Calculated properties

## Zr5As2Te4 [C2/m]
r²SCAN+D4 results
shear modulus of elasticity: 42 GPa
Young's modulus E: 107 GPa

## Ni7AlS16 [No. 148]
DFT (r2SCAN) results
remark: the magnetic order is undecided
maximum local magnetic moment: 1.31 Bohr magnetons
μ_0M: 0.06 T
E(lowest non-FM order) − E(FM): -65 meV per magnetic atom

## NiCoCr4S8 [No. 216]
DFT (r2SCAN) results
maximum local magnetic moment: 2.67 Bohr magnetons
μ_0M: 0.34 T

## HfPtAl [P-62m], (11-21) surface
RPBE results
remark: on the PtAl side of (11−21), next to Al and Hf
RPBE activation energy for CO* dissociation: 1.12 eV
CO dissociation TS energy (RPBE): -0.39 eV

## PbNi7B16O32 [No. 5]
r²SCAN+U results
density: 4.79 g/cm3
E_compound − E_competing phases: 61 meV/atom

## HfPd6Sn [No. 123], C at an interstitial site
BEEF-vdW results
interstitial carbon binding energy: -2.67 eV
relaxation volume of one C interstitial: 10.0 Å3
M_tot(host cell + one C atom) − M_tot(host cell): 0.00 Bohr magnetons

## TlNbB2O6 [Pna21]
hybrid DFT (HSE06) results
calculated band gap: 4.80 eV

## Zr4MnCu [No. 97]
DFT (r2SCAN) results
ΔE_f: -0.05 eV per atom

## LaAsO4 [P21/c], (010) surface
r²SCAN+rVV10 results
remark: perhaps lowered by a distortion
surface formation energy: 0.96 J m⁻²

## ZnIn2Se4 (zinc indium selenide) [No. 82]
DD-r²SCANH with spin-orbit coupling results
calculated band gap: 2.14 eV
measured: band gap = 1.82 eV

## VSe (vanadium(II) selenide) [No. 62], no spin
DFT (r2SCAN) results
ΔE_f: -0.68 eV per atom

## CaSiTeO6 [No. 149]
r²SCANh results
ΔE_f: -2.31 eV per atom

## RhZr7O16 [No. 1]
DFT (r2SCAN) results
K_0: 143 GPa

## LaLu15O16Se8 [Cm]
r²SCANh results
calculated band gap: 3.08 eV

## orthorhombic Cr2Mo3O12 [Pbcn]
r²SCAN+U results
density: 3.55 g/cm3
E_compound − E_competing phases: -21 meV/atom

## PbY3N2 [No. 194]
hybrid DFT (HSE06) results
calculated band gap: 0.00 eV